First-principles data

Crystal; Space group; experimental value; Theory; Remark; Formation energy [eV/atom]
Nb5WC3N3; P3m1; -; BEEF-vdW; doubtful: it includes the strain energy of another functional's geometry; -0.61
ordered Cr3Sn0.5Si0.5; P3; -; PET-OMat-S (machine-learned potential); -; -0.01
Zr2Ru3IrSi2Ge; Amm2; -; WC; doubtful: it includes the strain energy of another functional's geometry; -0.74
ordered Cd0.2Zn0.8O; I4/mmm; -; PBEsol; -; -1.27
MgZrO3 (magnesium zirconium oxide); R-3c; -; LAK; doubtful: it includes the strain energy of another functional's geometry; -3.36
Zr-Mn-Pt compound ZrMnPt2; P4/mmm; -; MS2; doubtful: it includes the strain energy of another functional's geometry; -0.79
ordered Rb1.5Na0.5AuAs; Pm; -; PET-MAD-S 1.6 (machine-learned potential); -; -0.57
Mn-Fe-Pt compound MnFe8Pt3; Pmmm; -; r²SCAN; "not the ground state; doubtful: it relaxed to a cell whose proportions differ from the given one's by over 8%"; -0.20
ZrTiSnS6; R3; -; rev-vdW-DF2; -; -1.16
ordered HgS0.4Te0.6; I-4m2; -; SG4; -; -0.09
RuS2 (ruthenium sulfide); P63/mmc; RuS2 (Pa-3): formation enthalpy -206 kJ/mol; rev-vdW-DF2; -; -0.27
Au-Pt compound Au5Pt; P-62m; -; HSE06; -; 0.02
Ni2AgCuIn2; P3m1; -; PBEsol; -; 0.00
Nb-Ir compound NbIr2; Fd-3m; -; LDA; -; -0.20
ScAlGe; Cmcm; -; RPA@r²SCAN; -; -0.61
Ti2NbGe2; P4/mbm; -; PBEsol; -; -0.70
Ti3Ga2; P4/mbm; -; PBEsol; -; -0.42
Pd4In3Sn2Sb (palladium indium tin antimonide); P3m1; -; vdW-DF-C09; -; -0.36
RhGe (rhodium germanide); F-43m; RhGe (Pnma): formation enthalpy -0.59 eV per atom (by direct synthesis calorimetry); PBEsol; -; 0.03
Cs3NbO8 (cesium niobium oxide); I-42m; -; PBEsol; -; -1.48
Sn2Hg2SeTe3; R-3m; -; optB88-vdW; doubtful: it includes the strain energy of another functional's geometry; -0.25
PbSn2Zn2Te5 (lead tin zinc telluride); I4mm; -; PET-OMat-S (machine-learned potential); -; -0.23
Ta-Pd compound TaPd4; I4/m; -; PBEsol; -; -0.42
CuAlSnSe4 (copper aluminum tin selenide); I-4; -; r²SCAN; -; -0.61
HfIr2NiGe2 (hafnium iridium nickel germanide); P-4m2; -; MACE-MPA-0 (machine-learned potential); -; -0.33
Co2RuSi2; R3m; -; r²SCAN; doubtful: it includes the strain energy of another functional's geometry; -0.27
HfS2Br2; C2/m; -; rev-vdW-DF2; -; -1.40
MgZrTe2 (magnesium zirconium telluride); P63/mmc; -; SCAN; -; -0.89
Cu3InO6; Cmmm; -; HSE06; doubtful: it includes the strain energy of another functional's geometry; -0.63
C20H28Cl2O4; P21/c; -; r²SCAN+D3(BJ); -; -0.28
Ca2ScPd4Ge3 (calcium scandium palladium germanide); P-4m2; -; AM05; doubtful: it includes the strain energy of another functional's geometry; -0.76
C6H8Tl2O4; P-1; -; HSE06+D3(BJ); doubtful: it includes the strain energy of another functional's geometry; -0.31